First-principles data

DFT-PBEsol run on S2Se2TeZn5 (0 1 0) surface (space group Imm2), slab thickness = 8.0 Å finished: surface energy γ = 0.39 J/m²
DFT-PBE run on MnP-type IrSi (1 0 0) surface, slab thickness = 11.1 Å (remark: doubtful: it includes the strain energy of another functional's geometry) finished: surface energy γ = 2.60 J/m²
DFT-r2SCAN run on Al3As2P (space group Cm), point defect Cd_Al (site 2 of 6), 1 out of 18 finished: substitutional energy = 1.95 eV
DFT-r2SCAN run on Ge4Si3Sn (space group Pm), neutral point defect V_Ge (next to 3 Ge and 1 Si), 32-atom supercell, referenced to the pure elements (remark: doubtful: it includes the strain energy of another functional's geometry) finished: ΔE_f = 1.44 eV
DFT-PBE run on Te (space group P3121) finished: theoretical max. energy gap near E_F = 0.284 eV, theoretical electronic gap between occupied and empty levels = 0.284 eV [experiment: band gap 0.33 eV (298 K)]
optB88-vdW run on SnP2S6 (space group R3) finished: theoretical band-gap energy = 1.10 eV [experiment: band gap 2.3 eV (layered rhombohedral R3, single crystal, UV-Vis-NIR transmission)]
HSE06@PBE run on Ge3SSeTe (0 1 0) surface (space group Cm), slab thickness = 8.0 Å finished: theoretical minimum direct band gap = 1.368 eV
DFT-r2SCAN run on GePdPt7Si7 (space group Pm), neutral point defect V_Pt (site 5 of 7), supercell of 32 atoms finished: D(E) averaged from about 0.4 eV below to about 0.4 eV above E_F = 0.233 states/eV per atom
PBE+D3(BJ) run on Al2CuS4 (space group R3m), two-dimensional structure, 2L finished: cleavage energy = 0.81 J/m²
RPBE run on GaInN3Sc (space group Pm) (remark: doubtful) finished: electron effective mass m* = 0.14 mₑ
DFT-PBEsol run on Al3N6Sc2Y (space group C2) finished: cell parameter a = 5.402 angstrom, b-axis lattice constant = 9.185 angstrom, c = 5.387 angstrom
DFT-PBE run on Cr3S4 (0 0 1) surface (space group C2/m), slab thickness = 5.2 Å (remark: not the ground state) finished: electron work function = 5.40 eV
DFT-r2SCAN run on YSc2InN4 (space group R3m), neutral N vacancy (next to 3 Sc and 3 Y), 32-atom cell, from the pure elements finished: ΔE_f = 4.40 eV
DFT-PBEsol run on hcp Ag (0001) surface, slab thickness = 7.0 Å finished: mean nearest-neighbour distance = 2.854 angstrom, slab thickness between the outermost nuclei = 4.649 angstrom, min. internuclear distance = 2.854 angstrom
r²SCAN+D3(BJ) run on Mo2NbTa2W (0 1 0) surface (space group Cmm2), slab thickness = 9.2 Å finished: electron work function = 4.69 eV
rVV10 run on molysite (FeCl3) (space group R-3), sheet, 1 layer (remark: not the ground state) finished: conduction band minimum below the vacuum level = 6.88 eV
PBEsol+D3(BJ) run on O3SiZn (space group R32), point defect Al_Si, 1 out of 8 (remark: doubtful) finished: total magnetization of the cell = 0.005 μB, largest local spin magnetic moment μ_spin = 0.001 μB
DFT-PBEsol run on Fe3Mo (space group Fm-3m) finished: volume = 11.9 A^3/atom
vdW-DF2 run on AlGa3Te2Se2, sheet (remark: doubtful: it includes the strain energy of another functional's geometry) finished: mixing enthalpy ΔH_mix with respect to Al2TeSe and Ga2TeSe in the same 2D structure = 9.389 meV per atom
DFT-PBEsol run on ReSi4V (1 0 0) surface (space group C2/m), slab thickness = 3.9 Å finished: D(E) averaged from about 0.2 eV below to about 0.2 eV above E_F = 1.391 states/eV per atom
DFT-r2SCAN run on GaInTe5 (space group I-4) finished: theoretical band-gap energy = 1.05 eV
DFT-PBEsol run on PtSi2Zr (space group Pmc21), neutral point defect V_Zr, 32-atom supercell, referenced to the pure elements finished: ΔE_f = 2.39 eV
DFT-PBEsol run on TiMoC (space group P3m1) (remark: doubtful: the cell is unstable against strain in DFT) finished: C11 = 422.1 GPa, C12 = 160.1 GPa, C13 = 122.8 GPa, C33 = 413.6 GPa, C44 = 4.45 GPa
DFT (LDA) run on AlBMo MAB phase (0 0 1) surface (space group Cmcm), slab thickness = 4.6 Å finished: D(E) averaged from about 0.2 eV below to about 0.2 eV above E_F = 0.678 states/eV per atom
DFT-r2SCAN run on NNb (1 1 0) surface (space group I41md), slab thickness = 9.3 Å finished: surface energy γ = 2.95 J/m²
DFT-PBE run on C2GeSn, neutral point defect V_C (next to 2 Ge and 1 Sn) in a sheet, 32-atom supercell, referenced to the pure elements (remark: doubtful: it includes the strain energy of another functional's geometry) finished: ΔE_f = 0.16 eV
GW (G0W0@PBE) run on MoS4Se4W3 (space group Pm) finished: theoretical band-gap energy = 1.16 eV
PET-OMat-S (machine-learned potential) run on As3GaIn2 (space group P3m1), point defect Si_In (site 1 of 2), 1 out of 8 finished: substitutional energy = 0.63 eV
DFT-PBE run on HfO4Sn (0 1 0) surface (space group Cmmm), slab thickness = 13.8 Å finished: surface energy γ = 1.08 J/m²
DFT-PBE run on GaGeMn (1 0 0) surface (space group P4/nmm), slab thickness = 3.9 Å finished: theoretical band-gap energy = 0.00 eV
DFT-PBEsol run on Ge2Th (space group Cmmm) finished: D(E) averaged from about 0.4 eV below to about 0.4 eV above E_F = 0.432 states/eV per atom
PBE+D3(BJ) run on Cu2S2Se2W (space group Fmm2), two-dimensional structure, 1-layer slab finished: theoretical minimum direct band gap = 1.709 eV